Computed values

- tetragonal zirconium iron silicide ZrFe2Si2 [No. 139], pH: 7: a Pourbaix diagram (r2SCAN, with tabulated energies of ions and oxides) Pourbaix decomposition energy at pH 7 and 1.23 V 6.76 eV per atom, fraction of atoms, not counting oxygen and hydrogen, that pass into solution or the gas phase at pH 7 and a potential of 1.23 V 20 %, volume ratio of oxygen-containing solid products to the parent phase at pH 7 and 1.23 V 1.6
- monoclinic TmO2H: optB86b-vdW (remark: 4f levels left out) calculated band-gap energy 4.08 eV
- double perovskite AgTlCs2Br6: r2SCAN bulk elastic modulus 27 GPa
- rhombohedral lutetium bromide LuBr3 [No. 148]: r2SCAN+D4 density 5.14 g cm⁻³, energy relative to competing phases -411 meV per atom; vs lab value: density = 5.17 g/cm³ (given as specific gravity)
- ScTeBr [R3m]: r2SCAN+rVV10 average volume per atom 30.5 Å^3/atom
- monoclinic Be4MgTeSe4 [No. 4]: HSEsol calculated smallest valence-to-conduction band separation at the same k-point 3.96 eV, calculated electronic band gap Eg with SOC included 3.65 eV, density 4.32 g cm⁻³, energy relative to competing phases 48 meV per atom
- monoclinic strontium iodide SrI2 [No. 14]: HSE06 calculated band-gap energy 4.87 eV
- MnPa2O6 [P42/mnm]: r2SCAN+U maximum local magnetic moment 4.31 μ_B, magnetization 0.00 T, energy gain of the FM state over the most stable alternative spin configuration -1 meV per magnetic atom
- rhombohedral rubidium chromium fluoride Rb3Cr4F12 [No. 166]: r2SCAN+U fit to orders, Monte Carlo Curie temperature from energy mapping 108 K
- orthorhombic intermetallic CeZn2 [No. 74]: PBE density 7.14 g cm⁻³, energy relative to competing phases -20 meV per atom, E_coh per atom 2.49 eV per atom, electronic density of states at the Fermi level N(EF) 2.13 per eV per atom
- orthorhombic intermetallic Rb2PtAu2 [No. 63]: r2SCAN average volume per atom 28.5 Å^3/atom
- Y2FeCo3 [P63/mmc]: PBEsol (remark: the magnetic order is undecided) maximum local magnetic moment 2.17 μ_B, magnetization 0.58 T, absolute spin polarisation at the Fermi level 46 %, energy gain of the FM state over the most stable alternative spin configuration 0.0 meV per magnetic atom